Simulation summary

We ran optB86b-vdW on TaW2Ti (space group Pm, #6) and found that its V/N is 16.3 Å^3/atom.

When D03 Fe3Ge (ε_[111] = +2.4%, uniaxial) is calculated with PBEsol+DMFT, the calculated bandgap energy is 0.00 eV.

We ran MACE-MPA-0 (machine-learned potential) on Pt2ZnGa2 (space group P-3m1, #164) and found that its isotropic shear modulus μ (Hill approximation) is 42.24 GPa, its Young's modulus (Voigt–Reuss–Hill average) is 114.5 GPa, its elastic stiffness constant C11 is 175.2 GPa, its elastic stiffness constant C12 is 93.94 GPa, its elastic stiffness constant C13 is 107.9 GPa and its elastic stiffness constant C33 is 231.8 GPa.

When Ga2TeSe (space group P4mm) is calculated with GGA-PBEsol, the room-temperature resistivity is 28.7 micro-ohm cm.

We ran MACE-MPA-0 (machine-learned potential) on YRhAuCu (space group Pmmm) and found that its minimum optical phonon frequency ω_min at the Γ point (imaginary modes negative) is 88.93 cm^-1.

When V6PtAl (space group Pm-3, #200) is calculated with PET-MAD-S 1.6 (machine-learned potential), the minimum optical phonon frequency ω_min at the Γ point (imaginary modes negative) is 125.9 cm^-1.

When Mn2GaB6 (space group R-3m) is calculated with HSE, the total magnetic moment per atom is 0.92 μ_B/atom.

When InGa3P3Sb (space group Pm, #6) (shear strain of +6.75% between the [010] and [100] directions) is calculated with MACE-MPA-0 (machine-learned potential), the minimum optical phonon frequency ω_min at the Γ point (imaginary modes negative) is 49.98 cm^-1.

When Ag2HgSnSeS3 (space group Cm) is calculated with GGA-PBEsol, the maximum phonon frequency at Γ (simulation cell) is 321.3 cm^-1 and the excess enthalpy over a mechanical mixture of I-42m Ag2HgSnS4 and I-42m Ag2HgSnSe4 is 0.967 meV per atom.

We ran HISS on Zr3N2 (space group R-3m, #166) (pressure: 4.5 GPa) (remark: without LO-TO splitting) and found that its maximum zone-center phonon frequency (no LO-TO splitting) is 531 cm^-1.

When Pt4Ni6LiAu (space group I4/mmm, #139) is calculated with TM, the total magnetic moment per atom is 0.39 μ_B/atom.

When RbOsF6 (space group R-3m, #166) is calculated with vdW-DF2, the maximum site-projected spin moment is 1.998 μ_B.

When K4InI3Br2 (space group C2/m, #12) (ε_[010] = +1%, uniaxial) is calculated with r²SCAN, the minimum optical phonon frequency ω_min at the Γ point (imaginary modes negative) is 12.82 cm^-1, the direction-averaged optical dielectric constant is 3.195 and the n∞ (orientational average) is 1.788.

When Mg2SiO4 (space group Fd-3m) (+1.5% uniaxial strain along [111]) is calculated with HSE06+BSE, the EB of the lowest-lying direct exciton is 0.615 eV and the n at 589 nm including e–h interaction is 1.745. Measurements on unstrained Mg2SiO4 (forsterite, Pnma) find a refractive index of 1.63 (at 589 nm, single listed value).

When ZrTiVS6 (space group P3m1, #156) is calculated with r2SCAN+D3(BJ), the total magnetic moment per atom is 0.11 μ_B/atom.

When YZrSb (space group P4/nmm) is calculated with r²SCAN, the basal-plane ρe-ph at 300 K is 32.70 micro-ohm cm, the ρph(300 K) along c is 130.9 micro-ohm cm, the electron-phonon coupling strength λ is 0.400 and the 300 K electron mean free path is 4.072 nm.

When LiKSTe4 (space group I-4, #82) is calculated with SCAN, the effective mass of electrons is 0.51 m0.

When Sc4CS3 (space group Cmmm, #65) is calculated with HSE (remark: without LO-TO splitting), the maximum zone-center phonon frequency (no LO-TO splitting) is 485 cm^-1.

We ran HSE on Na2CoO2 (space group R-3m, #166) and found that its total magnetic moment per atom is 0.66 μ_B/atom.

We ran GGA-PBEsol on K2AuCuS2 (space group C2/m, #12) and found that its bulk modulus B is 19 GPa.

We ran PET-OMat-S (machine-learned potential) on MgZrIrIn (space group F-43m) and found that its V/N is 18.2 Å^3/atom.

We ran LDA on NiSn2 (space group R-3m, #166) (lattice fixed to that of AuSn2) (remark: without LO-TO splitting) and found that its maximum zone-center phonon frequency (no LO-TO splitting) is 93 cm^-1.

When Ti3NbIn2 (space group P4/mmm) (at 10 GPa) is calculated with SOGGA11, the V/N is 17.9 Å^3/atom.

When Ta2Ni (space group P4/nmm, #129) is calculated with HISS+SOC, the V/N is 15.6 Å^3/atom. In the lab, Ta2Ni (I4/mcm) shows a volume of 15.69 Å³/atom (diffraction).